Calculated properties

We ran PBE+rVV10L on a (010)-oriented orthorhombic TiPdSi2 surface (Pmn21, No. 31) (film 11.4 angstroms in thickness) and found that its work function Φ is 4.7 eV.
In the lab, ZrSi2 (Cmcm) shows a work function of 3.9 eV. We ran r2SCAN+rVV10 on a (001)-oriented C49 zirconium disilicide surface (film 9.1 angstroms in thickness) and found that its work function Φ is 4.5 eV.
We ran DFT-PBEsol on the (111) surface of Co3Fe (Pm-3m) (8.0 Å film) and found that its work function Φ is 5.2 eV.
When a (100)-oriented orthorhombic nickel germanide surface (Pnma, No. 62) (film 7.9 angstroms in thickness) is calculated with DFT-PBE, the work function Φ is 4.7 eV.
When a (010)-oriented orthorhombic VCoSi surface (Pnma, No. 62) (film 3.6 angstroms in thickness) is calculated with DFT-PBE, the work function Φ is 4.6 eV.
We ran PBE+D3 on a (10-10)-oriented trigonal SiAl2 surface (P-3m1, No. 164) (film 7.4 angstroms in thickness) and found that its work function Φ is 4.3 eV.
When a (110)-oriented orthorhombic TiGeSi surface (F222, No. 22) (film 8.4 angstroms in thickness) is calculated with optB88-vdW, the work function Φ is 4.2 eV.
When a two-dimensional (2D) nanosheet of zirconium pentatelluride (ZrTe5) is calculated with DFT-PBEsol (remark: doubtful), the work function Φ is 4.5 eV.
When the (100) surface of NbW2Mo2 (C2/m) (19.6 Å film) is calculated with DFT-PBE, the work function Φ is 4.3 eV.
We ran DFT-PBEsol on a (110) film of NiAl (about 8 Å thick, with Pt for the outermost Al) and found that its work function Φ is 5.2 eV.
We ran DFT-PBEsol on the (100) surface of KIn2Ga2 (I4/mmm) (4.6 Å film) and found that its work function Φ is 3.3 eV.
In the lab, ZrN (Fm-3m) shows a work function of 3.9 eV. When a (001)-oriented rock-salt zirconium nitride surface (Fm-3m, No. 225) (film 6.8 angstroms in thickness) is calculated with rVV10, the work function Φ is 2.6 eV.
Measurements on Ag (Fm-3m) find a work function of 4.74 eV. When a (0001)-oriented 4H-silver surface (P63/mmc, No. 194) (film 4.7 angstroms in thickness) is calculated with PBE+D4 (remark: doubtful: the k-mesh, or the interpolation on it, may be too coarse), the work function Φ is 4.4 eV.
We ran DFT-PBEsol on a (0001) surface slab of Cu3Sn (~8 Å thick, outermost Sn replaced by Rh) and found that its work function Φ is 4.9 eV.
We ran DFT-PBE on a (100)-oriented tetragonal TiNbO4 surface (I-4m2, No. 119) (film 7.8 angstroms in thickness) and found that its work function Φ is 3.8 eV.
We ran DFT-r2SCAN on a (001)-oriented orthorhombic V2NbTa2C5 surface (Immm, No. 71) (film 15.3 angstroms in thickness) and found that its work function Φ is 4.1 eV.
When a (100)-oriented MnP-type cobalt monophosphide surface (film 7.5 angstroms in thickness) is calculated with DFT-PBEsol, the work function Φ is 5.2 eV.
When a (100)-oriented orthorhombic Sc3RuC4 surface (Immm, No. 71) (film 4.9 angstroms in thickness) is calculated with DFT-PBEsol, the work function Φ is 3.6 eV.
When a (100)-oriented orthorhombic Si3C2Ge surface (Imm2, No. 44) (film 4.8 angstroms in thickness) is calculated with DFT-PBE, the work function Φ is 5.0 eV.
Measurements on Cu (phase not stated) find a work function of 4.65 eV (clean surface in vacuum). We ran DFT-PBEsol on a (0001)-oriented 4H-copper surface (P63/mmc, No. 194) (film 10.3 angstroms in thickness) and found that its work function Φ is 4.9 eV.
When the (010) surface of GaAl2AsSb2 (Imm2) (6.4 Å film) is calculated with DFT-PBEsol, the work function Φ is 4.9 eV.
When the (110) surface of HfCo2Si (P4/mmm) (3.9 Å film) is calculated with DFT-PBEsol, the work function Φ is 4.3 eV.
In experiments on TaS2 (P63/mmc), the work function is 5.6 eV. When a two-dimensional (2D) nanosheet of 2H-tantalum disulfide (P63/mmc, No. 194) (2 layers thick) is calculated with MS2, the work function Φ is 6.1 eV.
When a (111) surface slab of Fe3Ge (~8 Å thick, outermost Fe replaced by Ni) is calculated with DFT-PBEsol, the work function Φ is 4.9 eV.
When the (11-20) facet of hexagonal titanium aluminide (TiAl) (P-6m2, No. 187) (film 10.1 angstroms in thickness) is calculated with DFT-PBE, the work function Φ is 3.4 eV.
When the (0001) surface of WRh3 (P63/mmc) (4.3 Å film) is calculated with DFT-PBEsol, the work function Φ is 5.2 eV.
We ran DFT-PBE on a (10-10)-oriented NiAs-type chromium antimonide surface (film 13.9 angstroms in thickness) and found that its work function Φ is 4.8 eV.
We ran vdW-DF-cx on a two-dimensional (2D) nanosheet of monoclinic MoReS4 (Pm, No. 6) (1-layer) and found that its work function Φ is 4.5 eV.
Experiment gives the (111) surface of Rh (Fm-3m) a work function of 5.6 eV ((111) face). We ran DFT-PBEsol on the (111) surface of Rh (Fm-3m) (6.5 Å film) and found that its work function Φ is 5.2 eV.
We ran DFT-PBE on a (11-20)-oriented rhombohedral Si3C surface (R3m, No. 160) (film 9.9 angstroms in thickness) and found that its work function Φ is 4.6 eV.
We ran DFT-PBEsol on a (110)-oriented L10 NiFe surface (P4/mmm, No. 123) (film 10.5 angstroms in thickness) and found that its work function Φ is 4.7 eV.
We ran DFT-PBEsol on the (10-11) facet of rhombohedral germanium triphosphide (GeP3) (R-3m, No. 166) (film 5.1 angstroms in thickness) and found that its work function Φ is 4.2 eV.